Computed values

Formula & Symmetry & Functional & Remark & Volume [Å³ per atom] & observed \\
\hline
L12 ZrRh₃ & - & r2SCAN+D4 & - & 15.0 & volume = 15.14 Å³/atom (diffraction) \\
double perovskite cesium sodium bismuth chloride & - & optB86b-vdW & - & 31.6 & volume = 31.87 Å³/atom (298 K, diffraction) \\
TlBiS2 & R-3m & OFR2 & - & 26.5 & volume = 26.59 Å³/atom (295 K, diffraction) \\
B2 NiAl & Pm-3m & revPBE & - & 12.3 & volume = 11.96 Å³/atom (diffraction) \\
CaZn₂N₂ & P3̄m1, No. 164 & r2SCAN+D3 & - & 12.1 & - \\
α-phosphorus sesquisulfide & Pnma, No. 62 & PET-OMATPES (a learned potential that was trained on r2SCAN), at its own relaxed structure and not DFT's & - & 26.4 & volume = 24.29 Å³/atom (diffraction) \\
BaV2O5(SeO3) & Pnma & HSE06+D3 & - & 13.7 & volume = 14.02 Å³/atom (296 K, diffraction) \\
ErPt₂ Laves phase & - & r2SCANh & - & 18.1 & volume = 18.11 Å³/atom (diffraction) \\
full-Heusler Ni₂ZrSn & - & r2SCAN meta-GGA & - & 15.4 & volume = 15.45 Å³/atom (diffraction) \\
AsSeI & P21/c & BLYP & it relaxed far from the starting structure & 67.8 & volume = 30.09 Å³/atom (diffraction) \\
barium hexaboride & Pm3̄m, No. 221 & PBE+D3 & - & 10.9 & volume = 11.11 Å³/atom (diffraction) \\
srebrodolskite (dicalcium ferrite) & - & GGA-PBE & - & 12.6 & volume = 12.38 Å³/atom (diffraction) \\
Co2VGa & Fm-3m & HSE06+D3 & - & 11.4 & volume = 12.08 Å³/atom (diffraction) \\
A15 V₃Ir & - & GGA-PBE & - & 13.7 & volume = 13.70 Å³/atom (diffraction) \\
Rh₂VSn & I4/mmm, No. 139 & PET-OMat (a learned potential that was trained on PBE), at its own relaxed structure and not DFT's & - & 15.4 & volume = 15.04 Å³/atom (diffraction) \\
half-Heusler TiPtSn & F4̄3m, No. 216 & optB86b-vdW & - & 19.8 & volume = 19.48 Å³/atom (diffraction) \\
hexagonal perovskite Ba₅Ta₄O₁₅ & - & r2SCAN0 & - & 14.2 & volume = 14.23 Å³/atom (diffraction) \\
γ′-tetrairon nitride & Pm3̄m, No. 221 & PBE0 & - & 11.3 & Fe4N (P-43m): volume = 10.89 Å³/atom (diffraction) \\
KOs₂O₆ & Fd3̄m, No. 227 & r2SCAN+D4 & - & 14.2 & volume = 14.25 Å³/atom (diffraction) \\
FeSi-type PtAl & - & r2SCAN meta-GGA & - & 14.6 & - \\
orthorhombic ZnGeN2 & Pna21 & optB86b-vdW & - & 11.5 & volume = 11.40 Å³/atom (diffraction) \\
cadmoselite (cadmium selenide) & - & r2SCAN+rVV10 & - & 28.4 & volume = 28.05 Å³/atom (diffraction) \\
L12 TaRh3 & Pm-3m & rev-vdW-DF2 & - & 14.5 & volume = 14.38 Å³/atom (diffraction) \\
CsHoZnTe₃ & Cmcm, No. 63 & vdW-DF3-opt2 & - & 34.9 & volume = 35.31 Å³/atom (153 K, diffraction) \\